Calculated properties

Bi4As2Se3O (space group #8) by DFT-HSE06 -> calculated bandgap energy 0.73 eV
PdNi2AgSn2 (space group #65) by DFT-HSE06 -> calculated bandgap energy 0.00 eV
Mg3NCl2I (space group #6) by AM05 -> calculated bandgap energy 2.33 eV
wolframite-type ScNbO4 (space group P2/c) by vdW-DF2 -> calculated bandgap energy 3.34 eV; vs lab value: band gap = 4.8 eV (monoclinic wolframite-type, powder, UV-vis diffuse reflectance)
CsMgSbCl6 (space group #149) by DFT (LDA) -> calculated bandgap energy 3.34 eV
BaPbF6 (space group #166), in the BaMoF6 lattice by optB86b-vdW -> calculated bandgap energy 3.32 eV
LaNiAl4Ge2 (space group #166), (0001) plane strained biaxially by +2%, remaining dimensions unchanged by DFT-HSE06 -> calculated bandgap energy 0.00 eV
Y4FeRuNi2 (space group #139), -2.25% isotropic strain within the (110) plane by r²SCAN+rVV10 -> calculated bandgap energy 0.00 eV
Mg3Sr (space group #225) by HISS -> calculated bandgap energy 0.00 eV
ScCu2YO4 (space group #164) by DFT-HSE06 -> calculated bandgap energy 3.74 eV
Ba6NaCd2In3 (space group #71) by N12 -> calculated bandgap energy 0.00 eV
Ga3AsSb2 (space group P-3m1), on the lattice of In3AsSb2 by DFT-HSE06 -> calculated bandgap energy 0.00 eV
NaAlSe2 (space group #166) by LC-ωPBE -> calculated bandgap energy 7.27 eV
SnTeS4 (space group #12) by HISS+SOC -> calculated bandgap energy 1.45 eV
Fr3CsBr4Cl4 (space group Amm2) by r²SCAN+SOC -> calculated bandgap energy 2.83 eV
Sc3SeS2 (space group #71) by HISS+SOC -> calculated bandgap energy 0.00 eV
Cs2PdF3Cl (space group #38) by AM05 -> calculated bandgap energy 1.73 eV
ordered In0.25Al0.75As (space group #215), +1.6% [001] uniaxial strain, lateral dimensions fixed by DD-r²SCANH -> calculated bandgap energy 2.20 eV
Ga3AlNAs3 (space group #25) by HISS -> calculated bandgap energy 1.23 eV
HfTiCN (space group #10) by DFT-PBEsol -> calculated bandgap energy 0.00 eV
Al3P2Sb (space group #119), +1% axial strain in the [001] direction by GW (G₀W₀@r²SCAN) -> calculated bandgap energy 1.70 eV
SnPbGe4S2Te4 (space group #8) by sX-LDA -> calculated bandgap energy 0.50 eV
Cd5SSeTe3 (space group R3m), -0.8% uniaxial strain along [0001] by DD-r²SCANH -> calculated bandgap energy 1.34 eV
FeRuRh10 (space group C2/m) by DFT-HSE06 (remark: not the ground state) -> calculated bandgap energy 0.00 eV
ordered Si0.5Ge0.5O2 (space group #8) by vdW-DF3-opt1 -> calculated bandgap energy 4.57 eV
MoAu3 (space group #166) by DFT-HSE06 -> calculated bandgap energy 0.00 eV
ordered Mg0.25Cd0.75S0.5Se0.5 (space group #160), pressurized to 1.5 GPa by DFT-HSE06 -> calculated bandgap energy 1.88 eV
MgPb2Sn2Te5 (space group #44) by DFT (LDA) -> calculated bandgap energy 0.25 eV
CsRb2InBr4 (space group #10), +3.6% [010] uniaxial strain, lateral dimensions fixed by DD-r²SCANH -> calculated bandgap energy 5.44 eV
Si7C (space group Pmm2), -2.4% uniaxial strain along [010] by mBEEF -> calculated bandgap energy 0.00 eV
Pt3TeS5 (space group #8) by DFT (LDA) -> calculated bandgap energy 0.00 eV
ZrSSe (space group #62) by evGW@r²SCAN -> calculated bandgap energy 1.52 eV; vs lab value: ZrSSe (P-3m1): band gap = 1.46 eV (single crystal, n-type, approximate)